Calculated properties

Calculations on rhombohedral Ba3Pb2Se2 (R-3m, rhombohedral) with r2SCAN+rVV10 yield a volume of 37 Å³/atom.

With r2SCAN+rVV10, we obtain for rhombohedral K3SbTe3 (R3m, rhombohedral) a volume of 38 Å³/atom. Experimentally, K3SbTe3 (P213) has a volume of 40.09 Å³/atom (diffraction).

With r²SCAN, we obtain for rhombohedral KSm(CO3)2 (R-3, rhombohedral) a volume of 15 Å³/atom.

Calculations on MgAlBO4 (Pnma) with r2SCAN+rVV10 yield a volume of 9 Å³/atom. When MgAlBO4 (Pnma) is measured, the volume is 8.66 Å³/atom (diffraction).

With optB86b-vdW, we obtain for monoclinic Pb2HgBr6 (C2/m, monoclinic) a volume of 33 Å³/atom.

With r²SCAN, we obtain for SrBi2 (Cmcm) a volume of 34 Å³/atom.

Calculations on orthorhombic AuSH (Aem2, orthorhombic) with r2SCAN+D4 yield a volume of 18 Å³/atom.

Calculations on monoclinic Na4Zn3Ni9O16 (P2/m, monoclinic) with r²SCAN yield a volume of 9 Å³/atom.

Calculations on cubic Sc5Ga3O12 (Ia-3d, cubic) with r²SCAN yield a volume of 11 Å³/atom.

Calculations on CaGa2P2 (R-3m) with GGA-PBE yield a volume of 21 Å³/atom.

Calculations on monoclinic BaSn4O2(BO3)2 (C2/c, monoclinic) with r²SCAN yield a volume of 19 Å³/atom.

Calculations on tetragonal ZnS (P4_2/mnm, tetragonal) with HSE yield a volume of 21 Å³/atom. As measured, ZnS (4-layer polytype, P63mc) has a volume of 19.81 Å³/atom (diffraction).

Calculations on monoclinic BaCaNb4O8 (P2_1/m, monoclinic) with r²SCAN yield a volume of 13 Å³/atom.

With r2SCAN+rVV10, we obtain for hexagonal Mg2ZnBN3 (P6_3/mmc, hexagonal) a volume of 12 Å³/atom.

Calculations on rhombohedral AgSCN (R3m, rhombohedral) with r²SCAN yield a volume of 23 Å³/atom. In experiments on AgSCN (C2/c), the volume is 18.00 Å³/atom (293 K, diffraction).

With r2SCAN+rVV10, we obtain for tetragonal CeGeO4 (I4_1/a, tetragonal) a volume of 12 Å³/atom.

Calculations on orthorhombic PrPt (Cmcm, orthorhombic) with r2SCAN+rVV10 yield a volume of 24 Å³/atom.

Calculations on orthorhombic La3Co (Immm, orthorhombic) with r2SCAN+rVV10 yield a volume of 32 Å³/atom.

With r²SCAN, we obtain for hexagonal ThCoGa (P-62m, hexagonal) a volume of 19 Å³/atom.

Calculations on tetragonal NaZnAs (P4/nmm, tetragonal) with r²SCAN yield a volume of 20 Å³/atom.

With r²SCAN, we obtain for monoclinic Na3BiMg2O6 (C2/m, monoclinic) a volume of 12 Å³/atom.

Calculations on cubic Ba3VPt4 (I-43m, cubic) with r²SCAN yield a volume of 26 Å³/atom.

With r²SCAN, we obtain for orthorhombic CsMgTaO4 (Pna2_1, orthorhombic) a volume of 20 Å³/atom.

With r²SCAN, we obtain for Nb4AlC3 (P63/mmc) a volume of 13 Å³/atom.